Relaxed structures from a DFT study of Sr on Hf's site in HfS2 (P-3m1)

They can include metastable forms and reference structures, such as a clean host or a free molecule. Learned potentials proposed many of the starting structures, and made any amorphous part.

A periodic cell (Hf35S72Sr, charge -1, atomic moments summing to 0.7 μB), relaxed in r2SCAN+rVV10:
108
Lattice="10.8913 -6.2881 -5.8801 0 12.5762 -5.8801 10.8913 6.2881 5.8801" pbc="T T T"
Sr 10.893 6.294 -11.145
S 10.891 -2.055 -7.352
S 9.072 1.078 -7.356
S 12.713 1.078 -7.356
S 5.467 7.322 -7.354
S 16.314 7.319 -7.355
S 7.287 10.474 -7.355
S 14.494 10.473 -7.356
S 7.249 4.188 -7.33
S 10.891 4.204 -7.344
S 14.533 4.188 -7.329
S 9.084 7.334 -7.342
S 12.699 7.335 -7.342
S 3.664 10.461 -7.347
S 10.891 10.498 -7.326
S 18.119 10.462 -7.35
Hf 10.892 0.018 -5.913
Hf 9.069 3.149 -5.906
Hf 12.714 3.149 -5.905
Hf 7.261 6.285 -5.905
Hf 10.891 6.291 -5.897
Hf 14.521 6.284 -5.904
Hf 1.827 9.433 -5.891
Hf 5.463 9.428 -5.91
Hf 9.083 9.442 -5.903
Hf 12.7 9.442 -5.904
Hf 16.319 9.427 -5.912
S 9.047 -0.944 -4.48
S 12.736 -0.943 -4.478
S 7.257 2.114 -4.473
S 10.891 2.125 -4.476
S 14.526 2.113 -4.472
S 5.457 5.232 -4.472
S 9.079 5.243 -4.468
S 12.703 5.243 -4.467
S 16.325 5.233 -4.471
S 3.705 8.311 -4.475
S 18.077 8.312 -4.477
S 7.285 8.373 -4.473
S 10.891 8.383 -4.466
S 14.497 8.373 -4.474
S 5.549 11.505 -4.476
S 9.09 11.526 -4.468
S 12.693 11.526 -4.468
S 16.234 11.505 -4.478
S 10.891 -3.695 -4.312
S 2.24 11.288 -4.306
S 19.543 11.288 -4.31
S 5.486 1.061 -1.456
S 9.1 1.068 -1.457
S 12.682 1.068 -1.457
S 16.296 1.06 -1.457
S 3.663 4.224 -1.458
S 18.12 4.224 -1.458
S 5.473 7.35 -1.458
S 16.309 7.35 -1.458
S 7.265 10.453 -1.457
S 14.518 10.455 -1.459
S 9.066 13.588 -1.452
S 12.715 13.588 -1.452
S 1.89 1.092 -1.363
S 19.894 1.092 -1.364
S 7.273 4.201 -1.447
S 10.891 4.208 -1.439
S 14.509 4.202 -1.447
S 9.085 7.334 -1.438
S 12.698 7.335 -1.438
S 10.892 10.47 -1.446
S 10.892 16.686 -1.354
Hf 3.637 -0.006 -0.015
Hf 7.266 0 -0.04
Hf 10.892 0.012 -0.01
Hf 14.516 -0.001 -0.041
Hf 18.146 -0.005 -0.019
Hf 5.446 3.146 -0.014
Hf 9.078 3.147 -0.01
Hf 12.704 3.147 -0.009
Hf 16.336 3.146 -0.015
Hf 1.812 3.155 -0.018
Hf 19.97 3.155 -0.018
Hf 3.631 6.293 -0.042
Hf 7.263 6.289 -0.01
Hf 10.892 6.291 0.011
Hf 14.52 6.289 -0.01
Hf 18.153 6.294 -0.044
Hf 5.455 9.43 -0.013
Hf 9.078 9.435 -0.009
Hf 12.706 9.435 -0.009
Hf 16.327 9.43 -0.014
Hf 7.255 12.578 -0.04
Hf 10.892 12.579 -0.011
Hf 14.526 12.578 -0.041
Hf 9.066 15.722 -0.014
S 3.659 2.114 1.428
S 7.272 2.095 1.413
S 10.891 2.105 1.429
S 14.511 2.093 1.412
S 18.122 2.114 1.427
S 9.075 5.243 1.433
S 12.708 5.243 1.434
S 5.448 5.254 1.413
S 16.336 5.254 1.412
S 7.265 8.384 1.429
S 10.892 8.389 1.434
S 14.518 8.384 1.429
S 9.065 11.524 1.414
S 12.717 11.524 1.415
S 10.89 14.641 1.433

A periodic cell (Hf17S36Sr, charge +2), relaxed in HSE06:
54
Lattice="10.8913 0 0 5.4457 9.4321 0 0 0 11.7602" pbc="T T T"
Hf 9.296 2.97 0.04
Hf 1.923 3.15 0.09
Hf 3.649 6.197 0.149
Hf 10.948 6.235 0.058
Hf 12.914 9.3 0.11
Hf 5.439 3.148 0.151
Hf 9.121 9.285 0.529
Hf 7.393 6.293 0.556
S 11.037 1.633 0.862
S 14.842 8.419 1.122
S 7.283 2.096 1.423
S 9.247 5.01 1.549
S 12.751 5.167 1.55
S 3.669 2.155 1.629
S 11.126 8.321 1.579
S 5.411 5.151 1.655
S 7.27 8.37 1.701
S 1.8 1.109 4.43
S 5.409 1.072 4.44
S 9.011 1.103 4.422
S 3.569 4.247 4.445
S 7.242 4.243 4.447
S 5.4 7.347 4.431
S 10.848 4.233 4.491
S 9.046 7.371 4.496
S 12.668 7.381 4.489
Hf 10.853 0.042 5.723
Hf 5.401 3.189 5.838
Hf 3.615 0.05 5.887
Hf 7.205 0.05 5.895
Hf 9.019 3.192 5.898
Hf 12.678 3.203 5.887
Hf 7.221 6.313 5.895
Hf 10.855 6.328 5.947
Hf 14.473 6.317 5.892
S 10.854 2.084 7.333
S 3.598 2.154 7.29
S 7.193 2.154 7.29
S 5.394 5.267 7.292
S 7.185 8.448 7.321
S 14.526 8.451 7.333
S 9.021 5.272 7.356
S 12.683 5.273 7.355
S 10.854 8.443 7.357
Sr 10.876 0.044 9.617
S 8.325 1.429 10.125
S 4.862 1.16 10.245
S 2.774 1.133 10.3
S 10.94 4.182 10.349
S 6.829 4.688 10.252
S 3.616 4.198 10.395
S 5.791 6.495 10.354
S 12.768 7.288 10.381
S 9.058 7.319 10.662

A periodic cell (Hf17S36Sr, charge +1, net moment 1 μB), relaxed in HSE06:
54
Lattice="10.8913 0 0 5.4457 9.4321 0 0 0 11.7602" pbc="T T T"
Hf 1.882 3.186 0.073
Hf 10.892 6.223 0.073
Hf 3.648 6.302 0.115
Hf 5.446 3.208 0.184
Hf 12.813 9.316 0.212
Hf 7.31 6.285 0.261
Hf 9.043 9.294 0.518
S 10.97 1.627 0.654
S 14.662 8.416 1.363
S 7.261 2.08 1.494
S 9.143 5.057 1.502
S 12.705 5.178 1.531
S 3.623 2.144 1.622
S 5.411 5.231 1.611
S 7.202 8.301 1.605
S 11 8.298 1.618
S 1.822 1.113 4.421
S 9.038 1.115 4.415
S 5.439 1.097 4.45
S 10.868 4.246 4.467
S 3.624 4.273 4.454
S 7.249 4.265 4.454
S 5.429 7.342 4.454
S 9.059 7.374 4.498
S 12.71 7.386 4.494
Hf 10.873 0.046 5.728
Hf 12.714 3.223 5.848
Hf 3.64 0.059 5.875
Hf 7.24 0.059 5.887
Hf 5.436 3.203 5.869
Hf 9.037 3.206 5.87
Hf 7.244 6.322 5.926
Hf 10.886 6.336 5.928
Hf 14.506 6.332 5.931
S 10.883 2.119 7.288
S 3.612 2.164 7.277
S 7.238 2.159 7.291
S 5.428 5.277 7.34
S 9.064 5.275 7.342
S 12.699 5.273 7.345
S 10.882 8.449 7.333
S 7.212 8.473 7.312
S 14.55 8.473 7.324
Sr 10.928 0.259 9.679
S 8.283 1.25 10.146
S 2.825 1.177 10.275
S 4.917 1.188 10.277
S 10.933 4.213 10.337
S 3.666 4.226 10.427
S 7.173 4.223 10.402
S 5.542 6.921 10.363
S 12.698 7.329 10.434
S 9.067 7.361 10.571
Hf 9.089 3.062 11.707

A periodic cell (Hf17S36Sr), relaxed in HSE06:
54
Lattice="10.8913 0 0 5.4457 9.4321 0 0 0 11.7602" pbc="T T T"
Hf 9.064 3.086 0.031
Hf 10.879 6.229 0.033
Hf 7.251 6.31 0.018
Hf 3.683 6.354 0.006
Hf 5.45 3.254 0.149
Hf 1.87 3.236 0.178
Hf 12.841 9.325 0.201
Hf 9.068 9.308 0.419
S 10.943 1.889 1.1
S 7.098 8.405 1.335
S 9.064 5.177 1.449
S 14.653 8.425 1.359
S 7.215 2.069 1.501
S 5.435 5.301 1.534
S 12.722 5.264 1.518
S 3.66 2.126 1.602
S 10.972 8.293 1.575
S 1.794 1.073 4.433
S 5.444 1.059 4.439
S 3.604 4.243 4.436
S 7.283 4.235 4.45
S 9.066 1.087 4.452
S 10.866 4.216 4.47
S 5.44 7.359 4.455
S 9.056 7.354 4.471
S 12.701 7.363 4.479
Hf 10.878 0.024 5.838
Hf 5.441 3.183 5.824
Hf 3.621 0.035 5.861
Hf 7.255 0.033 5.892
Hf 9.057 3.167 5.909
Hf 12.699 3.174 5.859
Hf 7.24 6.311 5.907
Hf 10.879 6.316 5.911
Hf 14.52 6.316 5.902
S 3.632 2.143 7.254
S 7.223 2.137 7.294
S 10.895 2.098 7.345
S 5.433 5.241 7.303
S 9.058 5.265 7.338
S 12.704 5.254 7.32
S 7.24 8.431 7.329
S 10.873 8.428 7.319
S 14.528 8.424 7.33
S 2.823 1.227 10.206
S 8.431 1.204 10.19
S 5.454 6.901 10.164
S 4.911 1.218 10.254
Sr 0.137 0.189 10.423
S 10.941 4.146 10.364
S 3.628 4.221 10.433
S 7.217 4.167 10.405
S 12.669 7.353 10.398
S 9.111 7.373 10.452

A periodic cell (Hf17S36Sr, charge -2), relaxed in HSE06:
54
Lattice="10.8913 0 0 5.4457 9.4321 0 0 0 11.7602" pbc="T T T"
Hf 3.619 0.002 0.004
Hf 1.814 3.129 0.003
Hf 5.45 3.141 0
Hf 9.084 3.134 0.005
Hf 3.643 6.305 0.007
Hf 7.263 6.297 0.003
Hf 10.9 6.29 0.005
Hf 12.73 9.43 0.004
S 9.09 5.245 1.423
S 12.703 5.243 1.422
S 10.896 8.377 1.421
S 3.646 2.103 1.46
S 7.255 2.102 1.461
S 10.897 2.336 1.497
S 5.45 5.229 1.459
S 7.473 8.267 1.497
S 14.325 8.271 1.505
S 5.448 1.043 4.445
S 3.626 4.196 4.444
S 7.268 4.194 4.445
S 1.816 1.048 4.45
S 9.077 1.049 4.45
S 10.892 4.199 4.46
S 5.446 7.338 4.451
S 9.082 7.334 4.46
S 12.703 7.334 4.46
Hf 0 0.001 5.879
Hf 3.632 0.002 5.88
Hf 7.262 0 5.88
Hf 1.817 3.144 5.879
Hf 5.446 3.144 5.866
Hf 9.077 3.144 5.881
Hf 3.632 6.288 5.88
Hf 7.261 6.287 5.879
Hf 10.893 6.288 5.894
S 3.637 2.1 7.3
S 7.256 2.099 7.3
S 10.893 2.096 7.309
S 5.446 5.233 7.3
S 9.071 5.237 7.314
S 12.713 5.236 7.315
S 7.261 8.384 7.308
S 10.892 8.39 7.314
S 14.523 8.384 7.309
S 2.047 1.177 10.248
S 5.452 1.056 10.346
S 8.848 1.18 10.25
S 3.643 4.191 10.348
S 7.257 4.187 10.344
S 10.894 4.205 10.308
S 5.449 7.067 10.254
S 9.092 7.33 10.308
S 12.699 7.331 10.307
Sr 0.003 0.001 11.72

A periodic cell (Hf17S36Sr, charge -1, net moment 1 μB), relaxed in HSE06:
54
Lattice="10.8913 0 0 5.4457 9.4321 0 0 0 11.7602" pbc="T T T"
Sr 16.302 9.397 0.744
S 9.106 5.257 1.343
S 3.666 2.116 1.4
S 7.261 2.077 1.375
S 5.431 5.264 1.378
S 12.696 5.281 1.357
S 10.932 8.345 1.363
S 14 8.111 1.535
S 10.915 2.575 1.564
S 7.724 8.166 1.561
S 1.817 1.046 4.434
S 5.456 1.046 4.433
S 9.086 1.044 4.431
S 3.635 4.197 4.433
S 7.273 4.195 4.429
S 5.45 7.343 4.431
S 10.897 4.211 4.462
S 9.098 7.325 4.462
S 12.702 7.329 4.465
Hf 0.006 0.002 5.888
Hf 1.821 3.147 5.869
Hf 5.455 3.147 5.858
Hf 9.085 3.145 5.868
Hf 3.634 6.289 5.875
Hf 7.268 6.288 5.868
Hf 10.9 6.29 5.911
Hf 9.085 9.431 5.867
Hf 12.712 9.429 5.873
S 3.639 2.097 7.293
S 7.267 2.097 7.296
S 10.898 2.096 7.304
S 5.453 5.24 7.298
S 9.069 5.232 7.311
S 12.727 5.23 7.315
S 7.268 8.384 7.302
S 10.896 8.402 7.313
S 14.531 8.385 7.305
S 5.431 1.088 10.246
S 10.914 4.175 10.224
S 12.688 7.329 10.184
S 9.088 7.362 10.226
S 3.644 4.166 10.257
S 7.269 4.196 10.282
S 1.791 1.028 10.416
S 9.114 1.029 10.392
S 5.446 7.371 10.4
Hf 7.249 0.023 11.596
Hf 3.626 6.27 11.61
Hf 10.883 6.267 11.646
Hf 3.622 0.023 11.695
Hf 1.813 3.118 11.712
Hf 9.105 3.135 11.703
Hf 5.465 3.164 11.73
Hf 7.277 6.309 11.689

A periodic cell (Hf17S36Sr, charge +2), relaxed in DD-RSH-CAM with forces of up to 0.11 eV/Å left:
54
Lattice="10.8913 0 0 5.4457 9.4321 0 0 0 11.7602" pbc="T T T"
Hf 9.302 2.966 0.035
Hf 1.923 3.15 0.087
Hf 5.45 3.144 0.147
Hf 10.945 6.232 0.056
Hf 12.918 9.299 0.116
Hf 3.651 6.198 0.152
Hf 9.116 9.286 0.537
Hf 7.389 6.293 0.565
S 11.041 1.615 0.844
S 14.853 8.421 1.124
S 7.291 2.098 1.425
S 9.249 5.003 1.549
S 12.751 5.165 1.545
S 3.672 2.162 1.625
S 11.126 8.32 1.578
S 5.407 5.144 1.655
S 7.263 8.374 1.71
S 1.808 1.111 4.428
S 5.403 1.071 4.439
S 9.005 1.11 4.43
S 3.571 4.245 4.44
S 7.242 4.246 4.445
S 5.404 7.343 4.434
S 10.848 4.233 4.492
S 9.041 7.377 4.491
S 12.66 7.38 4.492
Hf 10.857 0.046 5.719
Hf 5.403 3.189 5.834
Hf 3.611 0.047 5.889
Hf 7.2 0.051 5.896
Hf 9.019 3.199 5.901
Hf 12.681 3.2 5.886
Hf 7.228 6.315 5.897
Hf 10.842 6.329 5.947
Hf 14.472 6.315 5.891
S 10.855 2.085 7.328
S 3.603 2.153 7.292
S 7.193 2.155 7.292
S 5.399 5.267 7.292
S 12.676 5.274 7.347
S 7.179 8.45 7.321
S 14.529 8.453 7.324
S 9.02 5.273 7.36
S 10.851 8.443 7.353
Sr 10.87 0.051 9.605
S 8.311 1.434 10.124
S 2.78 1.134 10.301
S 4.863 1.16 10.25
S 6.829 4.688 10.254
S 3.622 4.196 10.399
S 10.944 4.18 10.35
S 5.789 6.491 10.357
S 12.771 7.287 10.39
S 9.049 7.323 10.671

A periodic cell (Hf17S36Sr, charge +1, net moment 1 μB), relaxed in DD-RSH-CAM:
54
Lattice="10.8913 0 0 5.4457 9.4321 0 0 0 11.7602" pbc="T T T"
Hf 1.883 3.179 0.059
Hf 10.893 6.228 0.064
Hf 3.643 6.287 0.133
Hf 5.452 3.195 0.174
Hf 12.838 9.311 0.219
Hf 7.314 6.274 0.29
Hf 9.037 9.292 0.526
S 10.973 1.62 0.636
S 14.692 8.409 1.363
S 7.27 2.075 1.502
S 9.153 5.044 1.508
S 12.701 5.168 1.533
S 3.62 2.144 1.626
S 5.409 5.211 1.624
S 7.189 8.302 1.618
S 11.007 8.3 1.618
S 1.826 1.117 4.411
S 5.431 1.102 4.446
S 9.039 1.118 4.411
S 5.431 7.342 4.447
S 3.623 4.275 4.45
S 7.245 4.272 4.451
S 10.871 4.255 4.463
S 9.057 7.381 4.489
S 12.706 7.386 4.491
Hf 10.881 0.048 5.721
Hf 12.714 3.222 5.846
Hf 3.637 0.06 5.876
Hf 7.233 0.063 5.887
Hf 5.435 3.207 5.87
Hf 9.035 3.215 5.87
Hf 7.249 6.33 5.928
Hf 10.876 6.346 5.932
Hf 14.507 6.333 5.931
S 10.881 2.122 7.29
S 3.611 2.166 7.284
S 7.238 2.164 7.294
S 5.433 5.284 7.349
S 12.694 5.275 7.347
S 7.212 8.477 7.322
S 10.878 8.457 7.346
S 14.551 8.48 7.324
S 9.061 5.28 7.356
Sr 10.916 0.258 9.661
S 8.272 1.247 10.133
S 2.821 1.17 10.274
S 4.902 1.177 10.271
S 10.93 4.217 10.324
S 3.671 4.229 10.415
S 7.165 4.245 10.399
S 5.55 6.923 10.371
S 12.707 7.322 10.431
S 9.058 7.359 10.576
Hf 9.089 3.053 11.692

A periodic cell (Hf17S36Sr), relaxed in DD-RSH-CAM:
54
Lattice="10.8913 0 0 5.4457 9.4321 0 0 0 11.7602" pbc="T T T"
Hf 9.066 3.084 0.031
Hf 10.88 6.232 0.033
Hf 7.252 6.31 0.016
Hf 3.682 6.353 0.005
Hf 5.452 3.252 0.148
Hf 1.871 3.234 0.179
Hf 12.839 9.326 0.204
Hf 9.066 9.31 0.425
S 10.944 1.879 1.096
S 7.09 8.406 1.335
S 14.656 8.426 1.36
S 7.217 2.071 1.506
S 9.065 5.177 1.45
S 5.435 5.302 1.534
S 12.723 5.264 1.52
S 3.662 2.128 1.608
S 10.973 8.292 1.582
S 1.795 1.073 4.43
S 5.444 1.058 4.434
S 9.065 1.087 4.449
S 3.604 4.243 4.432
S 7.284 4.237 4.446
S 10.865 4.216 4.468
S 5.439 7.357 4.452
S 9.057 7.354 4.468
S 12.7 7.363 4.476
Hf 10.878 0.023 5.837
Hf 5.441 3.182 5.822
Hf 3.622 0.035 5.861
Hf 7.254 0.032 5.893
Hf 9.057 3.167 5.91
Hf 12.7 3.175 5.858
Hf 7.24 6.312 5.908
Hf 10.88 6.316 5.912
Hf 14.518 6.315 5.903
S 3.633 2.143 7.258
S 7.223 2.136 7.298
S 10.896 2.098 7.347
S 5.433 5.241 7.306
S 9.059 5.265 7.342
S 12.703 5.253 7.323
S 7.241 8.432 7.332
S 10.872 8.428 7.322
S 14.528 8.425 7.332
S 2.823 1.227 10.207
S 8.429 1.202 10.187
S 5.454 6.903 10.159
S 4.907 1.218 10.251
Sr 0.136 0.188 10.419
S 10.942 4.145 10.364
S 3.629 4.22 10.429
S 7.218 4.166 10.401
S 12.669 7.357 10.396
S 9.111 7.377 10.451

A periodic cell (Hf17S36Sr, charge -1, net moment 1 μB), relaxed in DD-RSH-CAM:
54
Lattice="10.8913 0 0 5.4457 9.4321 0 0 0 11.7602" pbc="T T T"
Sr 16.31 9.393 0.752
S 3.665 2.111 1.426
S 7.255 2.078 1.403
S 5.433 5.272 1.405
S 9.101 5.257 1.367
S 12.692 5.28 1.377
S 10.927 8.347 1.391
S 10.906 2.563 1.595
S 13.995 8.13 1.558
S 7.732 8.168 1.586
S 7.267 4.192 4.448
S 1.811 1.045 4.459
S 5.45 1.046 4.455
S 9.082 1.045 4.456
S 3.628 4.195 4.452
S 10.893 4.205 4.481
S 5.445 7.34 4.455
S 9.088 7.324 4.485
S 12.698 7.325 4.487
Hf 3.634 -0.001 5.891
Hf 1.818 3.147 5.892
Hf 5.448 3.149 5.878
Hf 9.078 3.146 5.891
Hf 3.633 6.283 5.897
Hf 7.263 6.282 5.891
Hf 10.893 6.285 5.932
Hf 5.446 9.431 5.911
Hf 12.707 9.429 5.895
S 3.637 2.098 7.317
S 7.259 2.098 7.318
S 10.893 2.097 7.325
S 5.449 5.236 7.324
S 9.062 5.23 7.338
S 12.722 5.23 7.339
S 7.264 8.379 7.324
S 10.892 8.398 7.336
S 14.523 8.38 7.327
S 12.685 7.334 10.213
S 9.088 7.361 10.244
S 5.422 1.095 10.27
S 3.636 4.165 10.289
S 7.268 4.197 10.309
S 10.908 4.172 10.251
S 1.786 1.029 10.437
S 9.118 1.03 10.414
S 5.444 7.374 10.424
Hf 7.249 0.035 11.615
Hf 3.625 6.273 11.639
Hf 3.619 0.025 11.71
Hf 1.807 3.116 11.748
Hf 9.102 3.132 11.735
Hf 7.276 6.311 11.707
Hf 10.88 6.263 11.667
Hf 5.462 3.17 11.758

A periodic cell (Hf17S36Sr, charge -2), relaxed in DD-RSH-CAM:
54
Lattice="10.8913 0 0 5.4457 9.4321 0 0 0 11.7602" pbc="T T T"
Hf 3.621 0.003 0.004
Hf 1.815 3.131 0.002
Hf 9.083 3.136 0.005
Hf 3.642 6.303 0.007
Hf 7.264 6.295 0.003
Hf 10.9 6.29 0.006
Hf 12.728 9.43 0.004
S 9.091 5.246 1.429
S 12.703 5.243 1.427
S 10.896 8.377 1.426
S 3.646 2.103 1.463
S 7.254 2.103 1.463
S 10.897 2.334 1.499
S 5.451 5.229 1.463
S 7.471 8.268 1.499
S 14.328 8.272 1.506
S 1.816 1.048 4.446
S 5.447 1.043 4.441
S 9.077 1.048 4.446
S 3.626 4.196 4.441
S 7.268 4.195 4.441
S 5.446 7.338 4.447
S 10.892 4.198 4.456
S 9.081 7.335 4.455
S 12.703 7.334 4.455
Hf 0.001 0.001 5.879
Hf 3.631 0.002 5.88
Hf 7.262 0 5.88
Hf 1.817 3.144 5.879
Hf 5.446 3.144 5.866
Hf 9.077 3.143 5.881
Hf 3.632 6.288 5.88
Hf 7.261 6.288 5.879
Hf 10.893 6.288 5.893
S 3.636 2.1 7.305
S 7.256 2.099 7.305
S 10.893 2.095 7.313
S 5.446 5.233 7.304
S 9.071 5.237 7.318
S 12.713 5.236 7.318
S 7.261 8.384 7.312
S 10.892 8.39 7.318
S 14.523 8.384 7.313
S 2.045 1.177 10.245
S 8.849 1.179 10.249
S 5.452 1.057 10.341
S 3.643 4.191 10.343
S 7.256 4.187 10.339
S 10.894 4.204 10.305
S 5.449 7.068 10.252
S 9.092 7.33 10.305
S 12.699 7.331 10.305
Sr 0.004 0.001 11.719
Hf 5.45 3.141 11.759

A periodic cell (Hf17S36Sr, charge -1, net moment 1 μB), relaxed in DD-RSH-CAM:
54
Lattice="10.8913 0 0 5.4457 9.4321 0 0 0 11.7602" pbc="T T T"
Sr 16.299 9.4 0.651
S 9.103 5.255 1.35
S 3.667 2.115 1.406
S 7.262 2.074 1.386
S 5.43 5.259 1.388
S 12.705 5.287 1.37
S 10.938 8.351 1.377
S 14.028 8.114 1.544
S 10.92 2.556 1.559
S 7.693 8.179 1.561
S 1.819 1.048 4.433
S 5.452 1.046 4.427
S 9.086 1.05 4.434
S 3.635 4.195 4.429
S 7.268 4.194 4.426
S 5.453 7.337 4.433
S 10.898 4.206 4.453
S 9.095 7.329 4.452
S 12.697 7.328 4.466
Hf 0.009 0 5.886
Hf 7.262 0.002 5.874
Hf 1.822 3.149 5.869
Hf 5.452 3.144 5.859
Hf 9.083 3.154 5.87
Hf 3.635 6.285 5.876
Hf 7.275 6.287 5.87
Hf 10.889 6.284 5.907
Hf 9.084 9.43 5.867
S 3.637 2.096 7.3
S 7.267 2.102 7.302
S 10.897 2.098 7.304
S 5.458 5.238 7.301
S 9.067 5.233 7.325
S 12.721 5.233 7.317
S 7.27 8.383 7.306
S 10.895 8.396 7.316
S 14.527 8.385 7.304
S 10.914 4.182 10.234
S 12.69 7.328 10.196
S 9.086 7.361 10.234
S 5.43 1.085 10.25
S 3.648 4.164 10.255
S 7.27 4.197 10.284
S 1.817 1.042 10.403
S 9.088 1.042 10.362
S 5.447 7.343 10.366
Hf 7.247 0.024 11.606
Hf 3.635 6.265 11.613
Hf 3.628 0.017 11.709
Hf 1.82 3.127 11.715
Hf 9.1 3.133 11.705
Hf 5.468 3.162 11.73
Hf 7.271 6.31 11.699
Hf 10.882 6.275 11.663
